Computed values

Formula  Space group  System  Functional  Remark  Result  measured
Ti3Zn2In  P4/mmm  -  SevenNet-0 (machine-learned potential)  -  V/N 17 Å³ per atom  -
ZnSc4P4S  R3m  -  r2SCAN  without LO-TO splitting  highest Γ-point phonon frequency 404 cm⁻¹  -
CdHg4Se2Te3  I-4m2  -  PBEsol  -  arithmetic mean of the Voigt and Reuss shear moduli 13.50 GPa; polycrystalline Young's modulus (Hill) 36.82 GPa; elastic stiffness coefficient c11 69.56 GPa; elastic stiffness coefficient c12 27.30 GPa; elastic stiffness coefficient c13 39.52 GPa; elastic stiffness coefficient c33 53.48 GPa  -
Sc2Co2RuIr  C2/m  -  MACE-MPA-0 (machine-learned potential)  -  arithmetic mean of the Voigt and Reuss shear moduli 57.21 GPa; polycrystalline Young's modulus (Hill) 153.6 GPa; maximum zone-centre phonon frequency ω_max of the modelled cell 276.9 cm⁻¹; alloy formation enthalpy from the R-3m parent compounds Sc2Ru3Ir and Sc2Co3Ir -1.575 meV atom⁻¹; Hill-averaged Poisson ratio 0.342; polycrystalline P-wave velocity 5.108 km/s  -
CaScNi2As2  P-3m1  on the lattice of CaYNi2As2  PBEsol  -  density of states within about 0.2 eV of the Fermi energy 0.609 states/eV per atom; Drude plasma energy ħω_p averaged over directions 3.448 eV; ab-plane unscreened plasma frequency 4.166 eV; ħω_p,c 0.983 eV; direction-averaged ρλ 20.34 10⁻¹⁶ Ω m²; product of resistivity and electron mean free path in the ab plane 14.79 10⁻¹⁶ Ω m²  -
Hf2GePtS8  C2/m  -  PBEsol  -  aggregate shear-wave velocity V_S 2.225 km/s; Θ_D (elastic) 267.4 K  -
W  Pm-3n  -  PET-OMAD-S (machine-learned potential)  -  polycrystalline P-wave velocity 5.024 km/s; aggregate shear-wave velocity V_S 2.640 km/s; Θ_D (elastic) 349.2 K  W (Im-3m): transverse speed of sound = 2.89 km/s (ultrasonic); W (Pm-3n): longitudinal speed of sound = 4.907 km/s (film, picosecond ultrasonics); W (phase not stated): Debye temperature = 400 K (limit as T approaches 0 K)
K2NiF4-type Rb2MgF4  I4/mmm  -  r²SCAN+D3(BJ)  -  computed bandgap 7.4 eV  -
KAgZn3S4  Cm  -  SevenNet-0 (machine-learned potential)  -  B_0 39 GPa  -
ordered In0.5Al0.5S  I4/mcm  -  PET-OMat-S (machine-learned potential)  without LO-TO splitting  highest Γ-point phonon frequency 496 cm⁻¹  -
orthorhombic CsPbBr3  Pnma  -  HSE06  -  formation energy per atom -1.5 eV/atom  -
WMoIrNi  Pmmm  -  PBEsol  -  B_0 311 GPa  -